We ran DFT-PBEsol on VTiO4 (space group Pnc2, No. 30) (uniaxially strained by -1% along [001]) and found that its theoretical band gap Eg is 0.00 eV. When 4H-silicon carbide (biaxially strained by +1.5% in the (0001) plane) is calculated with AM05, the theoretical band gap Eg is 2.08 eV. In experiments on unstrained SiC (4H, P63mc), the band gap is 3.27 eV (298 K). We ran DFT (LDA) on TiVHf2N4 (space group Cmmm, No. 65) and found that its theoretical band gap Eg is 0.00 eV. We ran HSE06@PBE on MgZnO2 (space group Cm) (Cm order with 56% unlike pairs) and found that its theoretical band gap Eg is 3.78 eV. Experimentally, Mg0.5Zn0.5O (alloy) has a band gap of 4.5 eV (film, metastable solid solution). We ran DFT (r2SCAN) on AlGa5As6 (space group Cm, No. 8) (biaxially strained by -1% in the (001) plane) and found that its theoretical band gap Eg is 1.10 eV. When Mg3ZnSe4 (space group P-6m2) is calculated with HSE06@PBE, the theoretical band gap Eg is 1.57 eV. When YZrNO2 (space group Pmma) is calculated with HSE06@PBE, the theoretical band gap Eg is 2.19 eV. When 2H-tungsten diselenide (biaxially strained by +2.4% in the (0001) plane) is calculated with HSE06@PBE, the theoretical band gap Eg is 1.24 eV. Experiment gives WSe2 (P63/mmc) a band gap of 1.2 eV (n-type). When LiNa3I4 (space group P-43m, No. 215) is calculated with MS2, the theoretical band gap Eg is 4.56 eV. We ran PBE0 on Sn3SiO8 (space group Cmmm, No. 65) and found that its theoretical band gap Eg is 3.83 eV. We ran AM05 on BiSe (space group Fm-3m) and found that its theoretical band gap Eg is 0.00 eV. When CsCu3S2 (space group C2/m) is calculated with PBE+D4, the theoretical band gap Eg is 0.74 eV. We ran revTPSS on AlInSc3N5 (space group R3m, No. 160) and found that its theoretical band gap Eg is 0.91 eV. We ran PBE+D3(BJ) on SnGeSi2O8 (space group Cmmm, No. 65) (at a pressure of 20 GPa) and found that its theoretical band gap Eg is 3.48 eV. When Ti2ZrPb3O9 (space group P4mm, No. 99) is calculated with DFT-PBE, the theoretical band gap Eg is 1.53 eV. We ran PBE0 on Al4AsSb3 (space group Cm, No. 8) (biaxially strained by +0.75% in the (010) plane) and found that its theoretical band gap Eg is 2.05 eV. When Nb3Ta2C2N3 (space group Amm2, No. 38) (biaxially strained by +1% in the (001) plane) is calculated with DFT (LDA), the theoretical band gap Eg is 0.00 eV. We ran GW (G0W0@LDA) on cubic strontium hafnate (space group Pm-3m, No. 221) and found that its theoretical band gap Eg is 5.77 eV. Experimentally, it has a band gap of 6.1 eV (cubic perovskite). We ran DFT (r2SCAN) on TaAlPb2O6 (space group P4/mmm, No. 123) and found that its theoretical band gap Eg is 1.86 eV. When lead metagermanate (PbGeO3) (space group Cm, No. 8) (uniaxially strained by +1% along [100]) is calculated with LAK, the theoretical band gap Eg is 0.47 eV. As measured, PbGeO3 (phase not stated) has an optical gap of 3.94 eV (powder, nanostructure, flower-like microstructures of nanorods 100-300 nm wide, optical absorption edge). When AlGaIn4P6 (space group Pm, No. 6) (uniaxially strained by +3% along [100]) is calculated with DFT-PBE, the theoretical band gap Eg is 0.63 eV. When zirconium silicon sulfide (ZrSiS) (space group P4/nmm, No. 129) (biaxially strained by -2.4% in the (001) plane) is calculated with hybrid DFT (HSE06) (remark: doubtful: the step to a band edge, which was taken from another method's bands, may not hold here), the theoretical band gap Eg is 0.00 eV. When unstrained ZrSiS (tetragonal layered, P4/nmm) is measured, the band gap is 0 eV (metallic, no gap). We ran rev-vdW-DF2 on SnZrSSe3 (space group P3m1, No. 156) (+2.4% biaxial (0001) strain at constant perpendicular cell length) and found that its theoretical band gap Eg is 0.46 eV. When ZnMg3O4 (space group Cmmm, No. 65) is calculated with DFT-PBE, the theoretical band gap Eg is 3.20 eV. We ran HSE06@PBE on GaAlIn2O6 (space group Cm, No. 8) (biaxially strained by +1.6% in the (001) plane) and found that its theoretical band gap Eg is 3.32 eV. We ran DFT-PBE on AlInPSb (space group Pmm2, No. 25) (+1.5% biaxial (010) strain at constant perpendicular cell length) and found that its theoretical band gap Eg is 0.17 eV. When a two-dimensional (2D) nanosheet of Zr2S2SeTe (under an in-plane biaxial strain of +1.5%) is calculated with BLYP, the theoretical band gap Eg is 0.24 eV. When Zr2BaSrO6 (space group Fm-3m, No. 225) is calculated with PBEsol+SOC, the theoretical band gap Eg is 3.17 eV. When Ga2InN3 (space group P3m1, No. 156) is calculated with HSE06@PBE, the theoretical band gap Eg is 1.37 eV. We ran DFT-PBE on HfNb4N5 (space group I4/mmm) (-0.75% uniaxial strain along [001]) and found that its theoretical band gap Eg is 0.00 eV. We ran DFT (LDA) on Ni2Pt2GeSi3 (space group Pm, No. 6) (biaxially strained by +2% in the (010) plane) and found that its theoretical band gap Eg is 0.00 eV. We ran DFT (r2SCAN) on CuLiFBr (space group R3m, No. 160) and found that its theoretical band gap Eg is 1.12 eV.